Calculated properties

Crystal; Space group; experiment; Theory; Result
ordered CaZr₀.₅Ti₀.₅As₂; P2/m; -; r²SCAN; "states at the Fermi level per eV per atom of its element (Ca 3d) 0.094; states at the Fermi level per eV per atom of its element (Zr 4d) 0.23; states at the Fermi level per eV per atom of its element (Ti 3d) 0.40; states at the Fermi level per eV per atom of its element (As 4s) 0.001; states at the Fermi level per eV per atom of its element (As 4p) 0.12"
BaMo6S8; R-3; -; r²SCAN; "reflectance (450 nm) 40 %; reflectance (550 nm) 43 %; reflectance (633 nm) 39 %; reflectance (650 nm) 39 %"
Ni₂B; P-1; Ni2B (tetragonal, I4/mcm): formation enthalpy = -63.8 kJ/mol (298 K); r²SCAN; formation energy -0.20 eV per atom
FeMn₂Sr₃O₉; P-3m1; -; r²SCAN+U; formation energy -2.42 eV per atom
alpha-CoC₂O₄·2H₂O; -; -; r²SCAN+U+rVV10; "field gradient Vzz (Co) 10.8 ×10²¹ V/m²; field gradient's asymmetry (Co) 0.08; quadrupole coupling size (Co) 110 MHz; highest NQR line (Co) 23.6 MHz; field gradient Vzz (C) 3.55 ×10²¹ V/m²; field gradient's asymmetry (C) 0.28"
Ga₅FeHf; P4/mmm; -; r²SCAN; resistivity times mean free path along worst axis 25.0 ×10⁻¹⁶ Ω m²
ordered LiHf₀.₅Ti₀.₅IrSn; P-4m2; -; r²SCAN; "electron mass (in the ab plane) 1.3 m_e; electron mass (along c) 0.83 m_e"
C₁₄H₁₅NO₅; P1; -; r²SCAN+rVV10; "mean Bader charge (C) 0.35 e; mean Bader charge (H) 0.16 e; mean Bader charge (O) -1.24 e; mean Bader charge (N) -1.12 e"
La6Ir3Au; P21/m; -; r²SCAN; resistivity times mean free path along worst axis 51.9 ×10⁻¹⁶ Ω m²
CrIrPt; I4mm; -; r²SCAN; volume 14.1 Å³ per atom
Hf₈CN₄; R-3m; -; r²SCAN; "mean Bader charge (Hf) 1.30 e; mean Bader charge (C) -2.44 e; mean Bader charge (N) -2.00 e"
Al₄Co₅Hf; P4/mmm; -; r²SCAN; "mean Bader charge (Hf) 1.33 e; mean Bader charge (Co) -1.77 e; mean Bader charge (Al) 1.88 e"
AgPt₂Ca₈; Cm; -; r²SCAN; "nearest neighbours (Ca–Pt) 2.93 Å; nearest neighbours (Ca–Ag) 3.19 Å"
Ni₂TaTe₂Se; P2₁/m; -; r²SCAN+rVV10; "field gradient Vzz (Ta) -12.9 ×10²¹ V/m²; field gradient's asymmetry (Ta) 0.06; quadrupole coupling size (Ta) 988 MHz; highest NQR line (Ta) 212 MHz; field gradient Vzz (Se) -16.2 ×10²¹ V/m²; field gradient's asymmetry (Se) 0.40"
Rb2IrCl6; Fm-3m; -; r²SCAN+rVV10; "nearest neighbours (Ir–Cl) 2.33 Å; nearest neighbours (Rb–Cl) 3.45 Å"
Rb2AgIrCl6; Fm-3m; -; r²SCAN+rVV10; "mean Bader basin volume (Rb) 27.2 Å³; mean Bader basin volume (Ag) 17.3 Å³; mean Bader basin volume (Ir) 14.9 Å³; mean Bader basin volume (Cl) 27.2 Å³"
CaBr2·2H2O; C2/m; -; HSE06; calculated band gap 5.93 eV
Cu₂Li₇N₃; R-3m; -; r²SCAN; "electron mass (in the ab plane) 0.31 m_e; electron mass (along c) 0.16 m_e"
Ca₂SbS; R-3m; -; r²SCAN+rVV10; "permittivity at 633 nm (ε1) 0.61; permittivity at 633 nm (ε2) 1.6"
C₁₀H₁₆Cl₂N₄O₈; P-1; -; r²SCAN+rVV10; "nearest neighbours (H–N) 1.02 Å; nearest neighbours (C–H) 1.08 Å; nearest neighbours (C–N) 1.33 Å; nearest neighbours (O–Cl) 1.45 Å"
Sn₃Ni₄Sb; Pmm2; -; r²SCAN; volume 17.0 Å³ per atom
InPt₄Rh₄; I4/mmm; -; r²SCAN; "shear modulus 97.8 GPa; Young's modulus 258 GPa; Poisson ratio 0.32; density 16.1 g/cm³; hydrostatic bulk modulus 239 GPa; universal anisotropy index 0.34"
Tl₂AsHS₄; P1; -; r²SCAN; r2SCAN gap without the coupling 1.94 eV
Ga₅Mg₂; I4/mmm; -; r²SCAN; "interband ε2 (0.5 eV) 44; interband ε2 (0.75 eV) 36; interband ε2 (1 eV) 56; interband ε2 (1.25 eV) 48; interband ε2 (1.5 eV) 35; interband ε2 (2 eV) 49"
InCuNi₁₄; Amm2; -; r²SCAN; formation energy 0.05 eV per atom
AcGaCs₂I₆; C2/m; -; r²SCAN+rVV10; formation energy -1.48 eV per atom
AuNb₈; I4/mmm; -; r²SCAN; "unscreened plasma energy of free electrons 4.69 eV; least unscreened plasma energy over polarisations 4.28 eV; lowest plasmon 11.31 eV; plasmonic quality −ε1/ε2 at 633 nm 0.40; sunlight absorbed by an opaque piece 31 %; daylight through a 10 nm film 19 %"
Au₃Na₂RbP₂; R-3m; -; r²SCAN; "energy above hull 13 meV/atom; cohesive energy 3.01 eV/atom; density 6.81 g/cm³; formation energy with spin-orbit coupling -0.516 eV/atom"
HfTiNi2Ge4; P4mm; -; r²SCAN; "plasma frequency 3.76 eV; rms Fermi velocity 3.78 ×10⁵ m/s; resistivity times mean free path 14.4 ×10⁻¹⁶ Ω m²; lowest plasma frequency 3.33 eV; highest plasma frequency 3.96 eV; resistivity times mean free path along best axis 12.9 ×10⁻¹⁶ Ω m²"
Cu₄SrSi₂; Cmmm; -; r²SCAN; "width of hyperbolic range 0.00 eV; mean interband ε2 from 800 to 2500 nm 15"
C15H9BrCl2O; P-1; -; r²SCAN+rVV10; "field gradient Vzz (O) -17.2 ×10²¹ V/m²; field gradient's asymmetry (O) 0.13; quadrupole coupling size (O) 10.7 MHz; highest NQR line (O) 3.19 MHz; field gradient Vzz (Br) 74.3 ×10²¹ V/m²; field gradient's asymmetry (Br) 0.12"
C40 NbSi₂; P6₄22; plasma energy = 2.3 eV (Drude fit to optical constants); r²SCAN; "unscreened plasma energy of free electrons 3.44 eV; least unscreened plasma energy over polarisations 3.10 eV; lowest plasmon 20.62 eV; sunlight absorbed by an opaque piece 50 %; daylight through a 10 nm film 17 %; width of hyperbolic range 0.00 eV"